## Cu2O in Pn-3m, Ge substituting for Cu, 3.12% Ge
mBEEF results
calculated widest gap near the Fermi level: 0.628 eV
calculated gap between filled and empty levels: 0.000 eV
experimental value: undoped Cu2O (Pn-3m): band gap = 2.0 eV (bulk)

## triclinic barium cadmium pyrophosphate in P-1, Cs_Ba, 1 in 4
DD-RSH-CAM results
calculated widest gap near the Fermi level: 4.841 eV
calculated gap between filled and empty levels: 2.564 eV
net spin moment of the cell: 1 μB
largest spin moment on one atom: 0.618 μB

## La2NiPtO6 in P21/c, neutral La vacancy, 40-atom cell
HISS results
remark: doubtful
calculated widest gap near the Fermi level: 2.262 eV
calculated gap between filled and empty levels: 0.996 eV
net spin moment of the cell: 5 μB
largest spin moment on one atom: 1.726 μB

## monoclinic Al2Ge2O7 in P21/m, In_Ge (site 1 of 2), 1 in 8
vdW-DF results
remark: doubtful
calculated widest gap near the Fermi level: 2.212 eV

## M'-yttrium tantalate in P2/c, Ca_Ta, 1 in 4
DFT-HSE06 results
calculated widest gap near the Fermi level: 3.183 eV
calculated gap between filled and empty levels: 0.000 eV
net spin moment of the cell: 3 μB
largest spin moment on one atom: 0.687 μB
experimental value: undoped YTaO4 (P2/c): band gap = 5.1 eV (powder, absorption edge and luminescence excitation)

## Cd2ZnSSe2 in Cmc21, Ga substituting for Zn, 1 in 6
DFT-HSE06 results
calculated widest gap near the Fermi level: 1.781 eV
calculated gap between filled and empty levels: 0.000 eV

## rhombohedral SrLa2ZrO6 in R3
mBEEF results
calculated widest gap near the Fermi level: 4.846 eV
calculated gap between filled and empty levels: 4.846 eV

## trigonal Pb6S5Te in P-3m1, Sb_S (site 2 of 3), 1 in 15
DFT-HSE06 results
calculated widest gap near the Fermi level: 0.673 eV
calculated gap between filled and empty levels: 0.000 eV

## orthorhombic KNa4I5 in Immm, Sr_K, 1 in 5
DFT-HSE06 results
calculated widest gap near the Fermi level: 4.415 eV
calculated gap between filled and empty levels: 0.000 eV

## trigonal CaZnO2 in P3121, Ga_Zn, 1 in 9
DFT-HSE06 results
calculated widest gap near the Fermi level: 3.649 eV
calculated gap between filled and empty levels: 0.000 eV

## trigonal Mo3S5Se in P3m1, As_S (site 2 of 5), 1 in 20
TASK results
remark: doubtful
calculated widest gap near the Fermi level: 0.565 eV

## monoclinic Ga3N2P in Cm, As_N (site 3 of 4), 1 in 12
DFT-HSE06 results
calculated widest gap near the Fermi level: 1.059 eV
calculated gap between filled and empty levels: 1.059 eV

## monoclinic CdZn2O3 in P21
GW (G₀W₀@PBEsol) results
calculated widest gap near the Fermi level: 0.976 eV
calculated gap between filled and empty levels: 0.976 eV

## tetragonal BeCdGe2As4 in I-4, Sb_Ge (site 1 of 2), 1 in 10
DFT-HSE06 results
calculated widest gap near the Fermi level: 0.639 eV
calculated gap between filled and empty levels: 0.000 eV

## Na2TeO3 in P21/c, N substituting for O (site 3 of 3), 1 in 24
r2SCAN0 results
remark: doubtful
calculated widest gap near the Fermi level: 3.312 eV

## tetragonal Cs2Ca2PAs in P4mm, Ag_Ca, 1 in 8
DD-r2SCANH results
calculated widest gap near the Fermi level: 1.399 eV
calculated gap between filled and empty levels: 0.811 eV
net spin moment of the cell: 1 μB
largest spin moment on one atom: 0.145 μB